crystal & symmetry & case & method & mean atomic volume [A^3/atom] & measured \\
\hline
sulvanite-type copper tantalum selenide & - & - & DFT (PBE) & 24 & - \\
KCd4P3 & R-3m & - & PET-OMAD-S (machine-learned potential) & 24 & volume = 24.20 Å³/atom (200 K, diffraction) \\
orthorhombic Zr$_2$PbBaO$_6$ & Amm2, no. 38 & - & MACE-MPA-0+D3(BJ) (machine-learned potential) & 15 & - \\
NiPt3Al6 & P3m1 & - & PET-OMat-S (machine-learned potential) & 16 & - \\
Tm2Co2Sn & Pbam & - & DFT (PBE) & 19 & - \\
orthorhombic ordered Sn$_{0.25}$Si$_{0.75}$ & Pmma, no. 51 & - & PET-OMAD-S (machine-learned potential) & 23 & - \\
CdSc2Te4 & I-4 & -1.5% uniaxial strain along [001] & DFT (PBE) & 38 & - \\
TiSi3C4 & P3m1 & - & DFT (r2SCAN) & 11 & - \\
Sn3Ge3N8 & P-6 & - & PET-OMAD-S+D3(BJ) (machine-learned potential) & 14 & - \\
trigonal AlIn$_2$P$_2$As & P3m1, no. 156 & 3 GPa & PET-OMat-S (machine-learned potential) & 24 & - \\
hexagonal TaBiTe$_4$ & P$\bar{6}$m2, no. 187 & - & PBE+D3(BJ) & 28 & - \\
triclinic ordered Hf$_{0.5}$Zr$_{0.5}$S$_2$ & P1, no. 1 & - & PET-OMat-S+D3(BJ) (machine-learned potential) & 22 & - \\
Ag2ZnHgAs2S6 & P1 & - & DFT (r2SCAN) & 22 & - \\
hexagonal AlBiSc$_2$O$_6$ & P$\bar{6}$m2, no. 187 & - & DFT (r2SCAN) & 13 & - \\
Ag4Cu3Sn3 & Amm2 & at 10 GPa & rev-vdW-DF2 & 17 & - \\
Cs2Pb2ClBr5 & Fmm2 & - & DFT (r2SCAN) & 39 & - \\
1T-tin(IV) selenide & - & - & DFT (LDA) & 24 & volume = 25.74 Å³/atom (diffraction) \\
orthorhombic GaLiAsCl & I2$_1$2$_1$2$_1$, no. 24 & (010)-plane biaxial strain: -2% & DFT (PBE) & 23 & - \\
monoclinic NbTiCN & Cm, no. 8 & - & PET-MAD-S 1.6 (machine-learned potential) & 10 & - \\
trigonal ordered ZnS$_{0.5}$Se$_{0.5}$ & P3m1, no. 156 & -1.5% axial strain in the [11$\bar{2}$0] direction & Stillinger-Weber (force field) & 21 & - \\
FeIrP & Amm2 & -3% biaxial strain in the (001) plane & PET-OMat-S (machine-learned potential) & 13 & - \\
rhombohedral Ag$_3$PS$_3$ & R3c, no. 161 & - & DFT (r2SCAN) & 21 & - \\
orthorhombic cobalt digermanide (CoGe$_2$) & Cmce, no. 64 & 8 GPa & DFT (LDA) & 13 & - \\
hexagonal chromium mononitride (CrN) & P$\bar{6}$m2, no. 187 & - & SevenNet-l3i5 (machine-learned potential) & 8 & CrN (Fm-3m): volume = 8.92 Å³/atom (diffraction) \\
SiCO4 & P21 & - & DFT (PBEsol) & 11 & - \\
Bi3SbTe6 & R3m & -1% biaxial strain in the (0001) plane & GFN1-xTB (tight binding) & 30 & - \\
hexagonal Ga$_3$B$_3$N$_4$P$_2$ & P$\bar{6}$m2, no. 187 & - & rev-vdW-DF2 & 15 & - \\
trigonal Pb$_3$Sn$_3$Si$_2$ & P3m1, no. 156 & - & DFT (PBE) & 35 & - \\
NbMo & Cmmm & -1.5% biaxial strain in the (100) plane & SCAN & 16 & - \\
cubic RuGe & Pm$\bar{3}$m, no. 221 & +1.2% axial strain in the [001] direction & DFT (LDA) & 13 & - \\
TiO2(B) & C2/m & - & GFN1-xTB (tight binding) & 11 & TiO2 (P42/mnm): volume = 10.39 Å³/atom (300 K, diffraction) \\
orthorhombic PdMgF$_4$ & Cmmm, no. 65 & - & PW91 & 13 & - \\